[DFT (PBE)] monoclinic Hf2Zr3MoN6 [Pm, monoclinic]: average DOS within approximately ±0.4 eV of the Fermi level = 0.374 states/eV per atom
[LAK] orthorhombic Ta3Nb3Sn2 [Pmm2, orthorhombic] (remark: doubtful): average DOS within approximately ±0.4 eV of the Fermi level = 0.853 states/eV per atom
[WC] monoclinic NbW2Mo [P2/m, monoclinic], Hf_Nb center, with 12.5% hafnium and +1% equibiaxial strain parallel to (001) in the ordered crystal's frame: average DOS within approximately ±0.4 eV of the Fermi level = 0.467 states/eV per atom
[DFT (PBE)] ZrWC [P3m1]: average DOS within approximately ±0.4 eV of the Fermi level = 0.553 states/eV per atom
[DFT-LDA] Ta2NbN3 [Ima2]: average DOS within approximately ±0.4 eV of the Fermi level = 0.115 states/eV per atom
[DFT (PBE)] monoclinic Co2Ni3Si10 [C2/m, monoclinic], Pt_Ni center (site 2 of 2), 1 out of 6: average DOS within approximately ±0.4 eV of the Fermi level = 0.193 states/eV per atom
[DFT (PBE)] rhombohedral La2Hf3CN4 [R-3m, rhombohedral]: average DOS within approximately ±0.4 eV of the Fermi level = 0.223 states/eV per atom
[PW91] rhombohedral NaLiSr6Ir2O12 [R32, rhombohedral]: average DOS within approximately ±0.4 eV of the Fermi level = 0.418 states/eV per atom, spin polarisation near the Fermi level = -46.25 %, highest spin magnetic moment among all atomic sites = 1.062 Bohr magnetons
[optB88-vdW] trigonal NbMoCN [P3m1, trigonal], P_C center, 1 out of 9: average DOS within approximately ±0.4 eV of the Fermi level = 0.319 states/eV per atom
[BLYP] trigonal GaAlNAs [P3m1, trigonal]: average DOS within approximately ±0.4 eV of the Fermi level = 0.081 states/eV per atom
[DFT (PBEsol)] PdNb2SeS5, free-standing 2D crystal: average DOS within approximately ±0.4 eV of the Fermi level = 0.196 states/eV per atom, ΔE_mix vs. isostructural 2D PdNb2S6 and 2D PdNb2Se6 = 4.148 meV per atom
[rSCAN] hexagonal BaPtSb [P-6m2, hexagonal] (remark: doubtful): average DOS within approximately ±0.4 eV of the Fermi level = 0.505 states/eV per atom
[DFT (PBEsol)] face-centered cubic scandium (remark: doubtful: the k-mesh, or the interpolation on it, may be too coarse): average DOS within approximately ±0.4 eV of the Fermi level = 1.787 states/eV per atom
[DFT (PBEsol)] tetragonal WReO6 [P4/mmm, tetragonal], V_Re^0 center, periodic cell with 32 atoms (remark: doubtful): average DOS within approximately ±0.4 eV of the Fermi level = 0.436 states/eV per atom
[DFT (PBEsol)] cubic Co5O8 [F-43m, cubic], Cu_Co center (4-fold site), 1 out of 10 (remark: doubtful): average DOS within approximately ±0.4 eV of the Fermi level = 0.719 states/eV per atom, spin polarisation near the Fermi level = -56.56 %
[DFT (PBEsol)] AuAg3 [P63/mmc], Ni substituting for Au, 1 in 6 (remark: doubtful): average DOS within approximately ±0.4 eV of the Fermi level = 0.302 states/eV per atom
[DFT (PBEsol)] AlB2-type chromium diboride [P6/mmm, hexagonal]: average DOS within approximately ±0.4 eV of the Fermi level = 0.748 states/eV per atom, spin polarisation near the Fermi level = 42.89 %, highest spin magnetic moment among all atomic sites = 0.547 Bohr magnetons, intraband plasma frequency ωp (isotropic average) = 5.715 eV, basal-plane Drude plasma energy ħω_p = 5.271 eV, intraband plasma frequency ωp (E ∥ c) = 6.513 eV [measured: ordered moment = 0.5 μB (hexagonal C32 (AlB2-type), single crystal, for Cr, neutron scattering)]
[DFT (PBEsol)] monoclinic HfTa2NbC4 [P2/m, monoclinic]: average DOS within approximately ±0.4 eV of the Fermi level = 0.304 states/eV per atom
[DFT (PBEsol)] WC-type niobium(III) nitride [P-6m2, hexagonal]: average DOS within approximately ±0.4 eV of the Fermi level = 0.129 states/eV per atom
[WC] Cu3Ni [Pm-3m]: average DOS within approximately ±0.4 eV of the Fermi level = 0.554 states/eV per atom
[DFT-LDA] trigonal ZrSeTe [P3m1, trigonal], V_Se^0 center, periodic cell with 27 atoms: average DOS within approximately ±0.4 eV of the Fermi level = 0.370 states/eV per atom
[DFT (PBE)] triclinic Na4RuPtSb4 [P-1, triclinic], Pt_Na^0 center (15-fold site), periodic cell with 30 atoms: average DOS within approximately ±0.4 eV of the Fermi level = 0.486 states/eV per atom
[DFT (r2SCAN)] A15 triniobium aluminide [Pm-3n, cubic], V_Al^0 center, periodic cell with 32 atoms: average DOS within approximately ±0.4 eV of the Fermi level = 1.211 states/eV per atom
[DFT-LDA] trigonal VCo2Si6 [P-3m1, trigonal], As_Si center (next to 1 Co, 3 Si and 3 V), 1 out of 24: average DOS within approximately ±0.4 eV of the Fermi level = 0.452 states/eV per atom